Simulation summary

compound	symmetry	theory	computed band gap [eV]	experimental value
Cs2AgCuCl6	I4/mmm	HSEsol	0.60	-
GaIrMgPd	No. 216	r2SCAN	0.00	-
C₂Cl₄Li₃Sc₃	No. 164	HSE06	1.54	-
AsCsRb₂	No. 186	HSE06	0.43	-
Rb2MgFeF6	I4/mmm	r2SCAN	1.36	-
KNaB2O4	Pmn21	DD-r2SCANH	8.48	-
BiCuI₄	No. 74	HSE06	1.81	-
GaO₄Ta	No. 109	DD-r2SCANH with spin-orbit coupling	4.83	GaO4Ta (P2/c): band gap = 4.61 eV (powder, diffuse reflectance)
Li2TiO3	Fddd	evGW0	5.69	-
TeZn	No. 181	an optimally tuned hybrid with spin-orbit coupling	1.41	TeZn (F-43m): band gap = 2.26 eV
F₃PbRb	No. 33	HSE06	5.05	-
Li2Mn3CuP3	Imm2	r2SCAN	0.90	-
IrTe6Cl3	R-3c	HSE06	1.70	-
Cl₄HgNa₂	No. 55	HSE06	3.57	-
HNaO	No. 62	r2SCAN	4.37	-
Ba₄Bi₄NaTl	No. 23	r2SCAN+rVV10	0.12	-
F₆NaRhTl₂	No. 225	DD-r2SCANH with spin-orbit coupling	5.77	-
O₈Sr₃V₂Y	No. 8	r2SCAN	0.09	-
AlAs₂LiSr	No. 10	HSE06	1.17	-
Ag₃BaPd₂	No. 191	r2SCAN	0.00	-
CsF2	I4/mmm	HSE06	2.80	-
Cl₂Pd	No. 74	HSE06	1.07	-
CoHMnO₄	No. 6	HSE06	2.53	-
O₆SrTa₂	No. 162	HSE06	6.06	O6SrTa2 (orthorhombic, Pnma): band gap = 4.4 eV